Calculated properties

1. α-platinum dioxide (space group P-3m1, no. 164), isolated sheet, 2 layers: DFT (r2SCAN) IP 7.3 eV
2. Hf1 Pt1 S4, isolated sheet: DFT (r2SCAN) IP 6.4 eV
3. ordered Ge0.5Si0.5P (space group Cm, no. 8), isolated sheet, 3 layers: PBEsol+D3 (remark: doubtful) IP 4.9 eV
4. (11-20) ordered Ga0.4Al0.6As surface (space group Cm, no. 8), 8.0 Å film: hybrid DFT (HSE06) IP 5.6 eV
5. (11-20) As1 Cd1 Hg1 I1 surface (space group R3m, no. 160), 4.6 Å film: DFT (PBEsol) IP 5.5 eV
6. (001) Au2 Ge1 K2 Se4 surface (space group Fddd, no. 70), 11.8 Å film: DFT (PBE) IP 4.9 eV
7. (100) ordered ZnS0.6Se0.2Te0.2 surface (space group Imm2, no. 44), 5.9 Å film: LAK IP 5.2 eV
8. ordered Ba0.25Sr0.75FI, isolated sheet: PBE0@PBE (remark: doubtful) IP 7.9 eV
9. (0001) β-tin nitride surface (space group P6_3/m, no. 176), 6.9 Å film: PBE+D3(BJ) IP 5.2 eV; vs measured: Sn3N4 (Fd-3m): ionisation energy 5.9 eV (film)
10. (11-20) lanthanum yttrium oxide surface (space group P3m1, no. 156), 3.8 Å film: DFT (PBEsol) IP 4.4 eV
11. Sb2 Se1 Te2, isolated sheet: revPBE (remark: doubtful) IP 5.3 eV
12. (001) Mo1 N2 O2 Ti1 surface (space group C2/m, no. 12), 6.3 Å film: DFT (r2SCAN) IP 6.5 eV
13. (010) O5 Ta1 V1 surface (space group P2_1/m, no. 11), 3.7 Å film: DFT (PBE) IP 7.0 eV
14. TiSiC2 (space group P63mc), (11-20) surface, 6.4 Å film: DFT (PBEsol) IP 4.5 eV
15. ordered W0.5Mo0.5SSe (space group Pm, no. 6), isolated sheet, 3 layers: HSE06@PBE IP 5.3 eV
16. S1 Se1 Zr1 (space group P-3m1, no. 164), isolated sheet, 2 layers: PBE+D3(BJ) IP 6.4 eV
17. carbon, substitutional Si (Si_{C}) in a sheet, under +3.2% of biaxial strain in its plane, 1 in 32: DFT (LDA) IP 4.7 eV
18. Bi1 Sb3 Se3 Te3 (space group Pm, no. 6), isolated sheet, 3 layers: PBE+D3(BJ) (remark: doubtful) IP 4.4 eV
19. (100) theta-alumina surface, 11.6 Å film: HSE06@PBE IP 8.3 eV
20. ScInSe3 (space group P3m1), sheet, 1 layer: r2SCAN+D3(BJ) (remark: doubtful) IP 5.0 eV
21. (110) zinc selenide surface, 6.0 Å film: DFT (PBEsol) IP 5.7 eV; vs measured: ionisation energy 6.82 eV ((110) face)
22. (010) Nb1 O5 Ta1 surface (space group Cm, no. 8), 3.8 Å film: DFT (PBEsol) IP 6.8 eV
23. (110) zinc-blende indium bismuthide surface, 4.8 Å film: DFT (PBE) IP 4.4 eV
24. alpha-quartz SiO2 (space group P3121), (0001) surface, 9.1 Å film: HSE06@PBE IP 9.7 eV; vs measured: SiO2 (amorphous): ionisation energy 9.4 eV